Computed values

- MgAl₂SnO₆ (space group R3, #146): MACE-MPA-0 (machine-learned potential) atomic volume 10 Å3/atom
- MgIn2P2 (space group R-3m): PET-OMat-S (machine-learned potential) atomic volume 23 Å3/atom
- Rb₂CN₂ (space group C2/m, #12): PET-OMat-S (machine-learned potential) atomic volume 22 Å3/atom
- In₃Ga₂AsSb₄ (space group R3m, #160): r2SCAN atomic volume 31 Å3/atom
- Ba₂SH₂ (space group P-3m1, #164), pressure: 8 GPa: PET-MAD-S 1.6+D3(BJ) (machine-learned potential) atomic volume 22 Å3/atom
- AuIn2SnBi (space group P3m1): r2SCAN atomic volume 27 Å3/atom
- BaY₂Se₃ (space group P-3m1, #164): PBEsol atomic volume 26 Å3/atom
- RbInS₂ (space group I-4m2, #119): LDA atomic volume 26 Å3/atom; vs measured: RbInS2 (C2/c): volume = 29.33 Å³/atom (diffraction)
- Nb (space group Cccm, #66): PBEsol atomic volume 18 Å3/atom; vs measured: Nb (Im-3m): volume = 18.56 Å³/atom (diffraction)
- Al₃PAs₂ (space group P3m1, #156), +0.8% isotropic strain within the (0001) plane: LDA atomic volume 22 Å3/atom
- WVC₂ (space group P31m, #157): PBEsol atomic volume 10 Å3/atom
- chalcopyrite CuAlS₂: MACE-MPA-0+D3(BJ) (machine-learned potential) atomic volume 18 Å3/atom; vs measured: volume = 18.38 Å³/atom (diffraction)
- Ba₂Ga₃Si (space group Amm2, #38): vdW-DF2 atomic volume 31 Å3/atom
- Pt₂CuZn (space group P4/mmm, #123): r2SCAN atomic volume 14 Å3/atom
- LaCuBi₂ (space group P4/nmm, #129): HSE06 atomic volume 27 Å3/atom
- Ba₂SeH₂ (space group P-3m1, #164), pressure: 4 GPa: r2SCAN atomic volume 25 Å3/atom
- Cu₂MnGeS₄ (space group I-4, #82): r2SCAN atomic volume 19 Å3/atom
- Rb₂KIrCl₆ (space group I4/m, #87): r2SCAN atomic volume 29 Å3/atom
- AuCu₂SbS₄ (space group I-42m, #121), under uniaxial strain of +2% in the [001] direction: HSEsol atomic volume 20 Å3/atom
- Cr₃WCu₄Al₄ (space group I4mm, #107): PBEsol atomic volume 13 Å3/atom
- gray Se, -1% isotropic strain within the (10-10) plane: PBEsol+D3(BJ) atomic volume 22 Å3/atom; vs measured: unstrained Se (P3121): volume = 26.10 Å³/atom (diffraction)
- KGaTe₂ (space group I4/mcm, #140): r2SCAN atomic volume 33 Å3/atom
- SnSi₇ (space group P-4m2, #115), -1% isotropic strain within the (001) plane: r2SCAN atomic volume 21 Å3/atom
- Ga₅AlN₂P₄ (space group P3m1, #156): r2SCAN atomic volume 17 Å3/atom
- Mg₃Hf₄Zr₂ (space group P-1, #2): SG4 atomic volume 22 Å3/atom
- SnGe₆C (space group Pm, #6): r2SCAN atomic volume 21 Å3/atom
- MgGa₂Se₃Te (space group P1, #1), under uniaxial strain of -0.75% in the [010] direction: r2SCAN atomic volume 27 Å3/atom
- CsK3Ag2Sb2 (space group Pm): PBEsol atomic volume 35 Å3/atom
- Sc₄ZrN₄ (space group I4/m, #87): SevenNet-0 (machine-learned potential) atomic volume 13 Å3/atom
- V₂Pd (space group P4/nmm, #129), pressure: 2 GPa: HSE06 atomic volume 14 Å3/atom
- In4AlGaN6 (space group Pm), +1% uniaxial strain along [100]: PET-OMat-S (machine-learned potential) atomic volume 14 Å3/atom
- YRhAl₅ (space group P4/mmm, #123): r²SCAN+rVV10 atomic volume 18 Å3/atom